DFT (PBE) predicts that a 2D slab of SnSb$_{2}$Te$_{4}$ has an IP of 4.88 eV.

HSE06@PBE predicts that a 2D slab of Bi$_{2}$BrI$_{3}$Cl$_{2}$ (remark: doubtful) has an electron affinity (EA) of 3.78 eV.

DFT (PBEsol) predicts that the MgHg$_{4}$Te$_{5}$ (100) surface (space group I-4m2) (9.2-Å-thick slab) has an IP of 5.04 eV.

DFT-LDA predicts that WMoAl$_{10}$ (space group P312) (remark: doubtful: it includes the strain energy of another functional's geometry) has a formation energy per atom of -0.21 eV per atom.

DFT (PBE) predicts that the (11-20) surface of KO3Cl phase II (space group R3m) (8.6 Å film) has an IP of 6.49 eV.

optB88-vdW gives the zinc-blende gallium arsenide (110) surface (space group F-43m) (4.1-Å-thick slab) an IP of 5.34 eV. Experimentally, the (110) surface of GaAs (F-43m) has an ionisation energy of 5.47 eV ((110) face).

DFT (PBEsol) predicts that AlGaN2 (space group P-4m2) has a calculated energy band gap of 2.68 eV.

DFT (PBEsol) predicts that the Pt$_{2}$GeSi (010) surface (space group P2$_{1}$/m) (3.7-Å-thick slab) has a ⟨d$_{NN}$⟩ of 2.438 Å, a separation of the film's two opposite outermost atomic planes of 2.971 Å and a shortest interatomic distance of 2.406 Å.

PBEsol+D3(BJ) gives Al2GaAs3 (space group Cc) (remark: doubtful) an electron band mass of 0.32 m_e.

DFT (PBEsol) predicts that a neutral Mo-on-Ta antisite in TaWMo$_{2}$N$_{4}$ (space group P3m1) (32-atom cell, chemical potentials of the pure elements) has an E$_{f}$ of 1.12 eV.

DFT (PBE) predicts that a thin (001)-oriented layer of vanadium monoboride (~9 Å thick) has a mean density of states in a window of roughly ±0.2 eV centred on E$_{F}$ of 0.467 states/eV per atom.

HSE06 hybrid DFT predicts that a Zr-on-Hf substitution in a sheet of hafnium nitride chloride (substitution level 1/8) has a calculated maximum bandgap in the neighbourhood of the Fermi energy of 3.349 eV and a calculated energy gap between occupied and unoccupied states of 3.349 eV.

MEAM (force field) predicts that the (111) surface of Al (space group Fm-3m) (7.0 Å film) has a surface energy σ of 0.63 J m-2. When Al (Fm-3m) is measured, the mean surface energy is 0.98 J/m².

DFT (PBE) gives SnBiSbTe4 (space group R3m) (remark: doubtful: it includes the strain energy of another functional's geometry) a formation energy per atom of -0.22 eV per atom.

r2SCAN meta-GGA predicts that the B2 BeNi (110) surface (9.1-Å-thick slab) has a work function φ of 5.20 eV.

HSE06@PBE gives the B1 potassium iodide (001) surface (7.2-Å-thick slab) a calculated direct gap E$_{g}$,dir of 4.869 eV. In the lab, bulk KI (B1 (NaCl-type), Fm-3m) shows a band gap of 6.2 eV.

revPBE+D3(BJ) gives the Al$_{2}$NP (11-20) surface (space group P3m1) (5.2-Å-thick slab) (remark: doubtful: it includes the strain energy of another functional's geometry) a surface energy σ of 1.22 J m-2.

DFT (PBE) predicts that GaBAl$_{6}$N$_{8}$ (space group Cm) has a formation energy per atom of -1.15 eV per atom.

DFT (PBEsol) predicts that the (001) surface of NiIrGe (space group P4/nmm) (18.3 Å film) has a surface energy σ of 1.82 J m-2.

DFT (PBE) predicts that Co$_{2}$PtNi$_{9}$ (space group P4/mmm) has a mean density of states in a window of roughly ±0.4 eV centred on E$_{F}$ of 1.441 states/eV per atom, a spin polarization P close to the Fermi level of -66.36 % and a maximum local spin moment of 1.778 μ_B.

DFT (PBE) gives the PtInGa (110) surface (space group F-43m) (10.9-Å-thick slab) (remark: doubtful: it includes the strain energy of another functional's geometry) a surface energy σ of 0.80 J m-2.

DFT (PBEsol) predicts that a thin (110)-oriented layer of PtCdPb (thickness ~9 Å, Ag replacing the outermost Cd atoms) has a ⟨d$_{NN}$⟩ of 2.735 Å, a distance between the outermost atomic planes of 7.076 Å and a separation between a replacement atom and the closest atom in the rest of the thin film of 2.754 Å.

DFT (PBEsol) predicts that the Y$_{4}$InN$_{5}$ (010) surface (space group Immm) (4.8-Å-thick slab) has a ⟨d$_{NN}$⟩ of 2.266 Å, a separation of the film's two opposite outermost atomic planes of 2.897 Å and a shortest interatomic distance of 2.243 Å.

DFT-LDA gives Sn$_{2}$GeSSe$_{5}$ (space group Cm) (remark: doubtful: the gap is so narrow that the bands may be inverted) an electron band mass of 0.33 m_e.

HSE06@PBE gives a 2D slab of GeBiSbSe$_{4}$ (remark: doubtful) an IP of 5.87 eV.

PET-OMat-S (machine-learned potential) gives the InGaAlSb$_{3}$ (100) surface (space group Imm2) (8.9-Å-thick slab) a surface energy σ of 0.43 J m-2.

DFT (PBEsol) predicts that ScIn2AlN4 (space group C2/m) has an a of 10.47 Å, a lattice parameter b of 3.168 Å and a lattice parameter c of 5.491 Å.

r2SCAN meta-GGA predicts that HfZr2N2 (space group P2/m) has a mean atomic volume of 14.3 Å³/atom.

MACE-MPA-0 (machine-learned potential) gives Mg$_{3}$ZnO$_{4}$ (space group Pm-3m) a MgO–ZnO mixing energy (Fm-3m endmembers as reference) of -6.926 meV per atom.

DFT (PBE) gives a thin (111)-oriented layer of NiCu$_{2}$ (thickness ~13 Å, Pt replacing the outermost Cu atoms) a work function φ of 5.54 eV.

DFT (PBEsol) predicts that HfTiN (space group Cmmm) has a lowest Γ-point phonon frequency excluding acoustic modes (imaginary reported as negative) of 53.78 cm-1.

DFT (PBEsol) predicts that corundum vanadium(III) oxide has an a of 4.781 Å, a lattice parameter c of 14.24 Å, a calculated density of 5.296 g cm⁻³, a ⟨d$_{NN}$⟩ of 1.949 Å and a shortest interatomic distance of 1.949 Å. In experiments on it, a = 4.933, c = 13.94 Å (α-Al2O3 type) and the density is 4.843 g/cm³ (corundum).